Hf3Zr2SSe9 (P3m1), Cl substituting for Se (site 1 of 9), 1 in 36 by r2SCAN+D3(BJ) -> substitution energy -0.64 eV
HfY2MgO6 (P21/c), P-on-O substitution (PO) (site 3 of 3), 1 in 24 by SevenNet-0+D3(BJ) (machine-learned potential) -> substitution energy 7.21 eV
YNaRb2Cl6 (Fm-3m) by r2SCAN -> bulk modulus 23 GPa
VTi2O5 (C2/c) by r2SCAN -> lattice constant a 10.11 Å, lattice constant b 5.040 Å, lattice constant c 7.097 Å
In2Zr (I41/amd), (0 0 1) slab, 13.6 Å film by MACE-MPA-0 (machine-learned potential) -> surface energy 1.03 J/m2
GaIn5Sb6 (C2) by PBEsol (remark: without LO-TO splitting) -> highest zone-center phonon 198 cm-1
Ta2CSb2 (R-3m), two-dimensional structure, 1 layer by MS-B86bl (remark: doubtful: it includes the strain energy of another functional's geometry) -> formation energy -0.33 eV/atom
L12 Pt3Ti (Pm-3m), Au-on-Ti substitution (AuTi), 11.1% Au by TM -> density of states within about 0.4 eV of the Fermi level 0.447 states/eV per atom
KBaSb (P63/mmc), (11-20) surface, 8.9 Å film by AM05 -> surface energy 0.47 J/m2
NbFeB4 (P6/mmm), Ru substituting for Fe, 1 in 4 by HSE06 -> density of states within about 0.4 eV of the Fermi level 0.224 states/eV per atom
Hf3S2SeTe3 (P31m), two-dimensional structure, 1 layer by r2SCAN+D3(BJ) -> calculated band gap 0.24 eV
tantala (Ta2O5) (Pmmn), Ce-on-Ta substitution (CeTa), 12.5% Ce by HSE06 (remark: doubtful) -> net spin moment of the cell 0.000 μB, largest spin moment on one atom 0.083 μB
thortveitite-type lutetium pyrosilicate, Pt-on-Si substitution (PtSi), 1 in 6 by HSE06 -> calculated widest gap near the Fermi level 2.673 eV, calculated gap between filled and empty levels 2.673 eV [lab value: undoped Lu2Si2O7 (C2/m): optical gap = 7.15 eV (10 K, exciton peak in synchrotron VUV luminescence excitation)]
SrY2Sn9 (P4/mmm), Sb substituting for Sn (site 1 of 4), 1 in 18 by r2SCAN (remark: doubtful: the k-mesh, or the interpolation on it, may be too coarse) -> lattice constant a 4.774 Å, lattice constant c 14.10 Å
UHg2 (P6/mmm), (10-10) surface, 8.8 Å film by r2SCAN -> work function 4.38 eV
ZnPtRhSc (F-43m) by r2SCAN -> lattice constant a 6.250 Å, density 11.11 g/cm³, mean distance to the nearest neighbour 2.706 Å, mean distance from Rh to its 8 nearest neighbours 2.706 Å